MACE-MPA-0 (machine-learned potential) gives the niobium titanium vanadium silicide Nb₂TiVSi₄ (No. 25) (remark: doubtful: it relaxed to a cell whose proportions differ from the given one's by over 8%) a cell volume per atom of 14.9 Å³/atom. PBE predicts that Al2TaNbO8 (Cm) (-2.4% biaxial strain in the (010) plane) has a cell volume per atom of 11.7 Å³/atom. PBEsol gives ordered In₀.₁₂₅Al₀.₈₇₅N (No. 123) (ε_biax = +3% in the (001) plane) a cell volume per atom of 9.3 Å³/atom. PET-OMat-S (machine-learned potential) gives intermetallic Cu₂CoNi (No. 119) a cell volume per atom of 11.3 Å³/atom. PBE gives NiV2S4 (C2/m) a cell volume per atom of 14.8 Å³/atom. PET-OMat-S (machine-learned potential) gives intermetallic Fe₆PtNi₅ (No. 123) a cell volume per atom of 11.7 Å³/atom. SevenNet-0 (machine-learned potential) gives NiAs-type SnCu (P63/mmc) (at 9 GPa) a cell volume per atom of 17.6 Å³/atom. In the lab, SnCu (P63/mmc) at ambient pressure shows a volume of 19.33 Å³/atom (diffraction). PW91 predicts that Mg2Pb (Fm-3m) (+3% uniaxial strain along [001]) has a cell volume per atom of 28.1 Å³/atom. Experiment gives unstrained Mg2Pb (Fm-3m) a volume of 26.38 Å³/atom (293 K, diffraction).